## SrCaMg4Ga2Sn2 (Amm2)
r2SCAN meta-GGA results
remark: without LO-TO splitting
highest phonon wavenumber at q = 0 (without LO–TO splitting): 269 1/cm

## Ga4AsPSb2 (I-4)
r2SCAN meta-GGA results
reciprocal of the direction-averaged inverse hole effective mass: 0.131 m₀
maximum phonon frequency at Γ (simulation cell): 341.3 1/cm
E_mix (ref. Ga2AsSb and Ga2PSb, both I-42d): 1.085 meV atom⁻¹

## Co6AlP4 (P-6m2)
r2SCAN meta-GGA results
mass density: 6.938 g/cm³
nearest-neighbor distance averaged over all atoms: 2.241 Å
length of lattice vector a: 6.556 Å
unit cell dimension c: 3.244 Å
average Al-site bond length (12 nearest neighbors): 2.692 Å

## NaIrF6 (R-3), +3% uniaxial strain along [1-100]
PBEsol+SOC results
maximum site-projected spin moment: 0.738 μ_B
maximum absolute site-resolved orbital moment m_orb: 0.289 μ_B

## NiCo3Rh2Ti2 (Fmmm), +2.4% uniaxial deformation along [001]
mBEEF results
density of states within about 0.2 eV of the Fermi energy: 0.754 states/eV per atom

## CuV2 (Fmmm)
DFT (PBEsol) results
density of states within about 0.2 eV of the Fermi energy: 0.802 states/eV per atom
mean carrier speed at the Fermi energy: 3.365 10⁵ m/s
arithmetic mean of the Voigt and Reuss shear moduli: 58.48 GPa
E_Hill: 158.8 GPa
unscreened plasma energy averaged over polarisation directions: 5.251 eV
ρ0λ averaged over transport directions: 7.881 10⁻¹⁶ Ω m²

## ZrHfS3Te (P3m1), (0001)-plane biaxial strain: +0.75%
LAK results
density of states within about 0.2 eV of the Fermi energy: 0.182 states/eV per atom

## ZnCdSe2 (P-4m2)
HSE06 hybrid DFT results
calculated direct band gap: 1.767 eV
measured: ZnCdSe2 (alloy, F-43m): band gap = 2.1 eV (experimental value quoted from Adachi's 2009 compilation)